[TPSS] ordered Ba₁.₅Ca₀.₅HfO₄ (P3̄m1): electron band mass = 0.42 m_e
[PBEsol+SOC] L21 Co₂FeGa, at 6 GPa: magnetization M = 1.24 μB per atom [experiment: Co2FeGa (Fm-3m) at ambient pressure: saturation moment per atom 1.26 μB]
[HLE17] Ag2HfSO6 (Fm-3m): orientationally averaged effective hole mass (harmonic average) = 2.308 m_e
[hybrid DFT (HSE06)] Mg₇Sn (P6̄m2) (remark: doubtful: the k-mesh, or the interpolation on it, may be too coarse): DOS near E_F (about ±0.2 eV) = 0.358 states/eV per atom
[DFT-PBEsol] Pb₃STe₂ (Immm), ε_biax = +3% in the (010) plane, all other strains zero (remark: doubtful): electron band mass = 0.14 m_e
[DFT (r2SCAN)] VAl2Fe (Cmme) (remark: doubtful: it includes the strain energy of another functional's geometry): formation enthalpy = -0.05 eV per atom
[DFT-PBEsol] blue gold (AuIn₂), uniaxial strain ∥ [111]: +1.5%: cell volume per atom = 23.4 Å³ per atom [experiment: unstrained AuIn2 (Fm-3m): volume 22.91 Å³/atom (diffraction)]
[DFT-PBEsol] anti-Ruddlesden–Popper Bi₂Ca₄O, uniaxial strain ∥ [100]: +1.5%: orientationally averaged effective hole mass (harmonic average) = 0.173 m_e, energy difference ΔE with respect to the unstrained lattice = 1.435 meV/atom, uniaxial stress (+ tensile, − compressive) = 1.272 GPa